Calculated properties

r²SCAN+rVV10 predicts that CdTl2GeTe4 [I-42m] has a calculated electronic band gap of 0.5 eV.
DFT-r2SCAN predicts that Ac3Cu [Cmcm] has a calculated electronic band gap of 0.0 eV.
DFT-HSE06 gives Mg3ZnS4 (magnesium zinc sulfide) [Pmn21] a calculated electronic band gap of 4.2 eV.
DFT-HSE06 gives BaSc2Se4O12 [P-1] a calculated electronic band gap of 5.6 eV.
As measured, Ba2BiInS5 (Cmc21) has an optical gap of 1.55 eV (powder, 298 K, diffuse reflectance). DFT-HSE06 gives Ba2BiInS5 (barium bismuth indium sulfide) [Cmc21] a calculated electronic band gap of 2.3 eV.
DFT-r2SCAN predicts that Ag2Zn2TeO6 [C2/m] has a calculated electronic band gap of 1.1 eV.
DD-r²SCANH with spin-orbit coupling gives ZnAl2Te4 [I-4] a calculated electronic band gap of 2.5 eV.
DFT-HSE06 gives Pb16AuTi15O48 (lead gold titanium oxide) [I4mm] a calculated electronic band gap of 1.4 eV.
DD-r²SCANH with spin-orbit coupling gives chalcopyrite SnMgSb2 a calculated electronic band gap of 0.9 eV.
As measured, SrMnO3 (4H hexagonal perovskite, P63/mmc) has a band gap of 2.5 eV (film, UV-Vis transmission). DFT-HSE06 predicts that 4H-SrMnO3 [P63/mmc] has a calculated electronic band gap of 3.5 eV.
DFT-HSE06 predicts that HgPo [Fm-3m] has a calculated electronic band gap of 0.0 eV.
DFT-HSE06 gives Ti2GeO6 [Ibam] a calculated electronic band gap of 5.8 eV.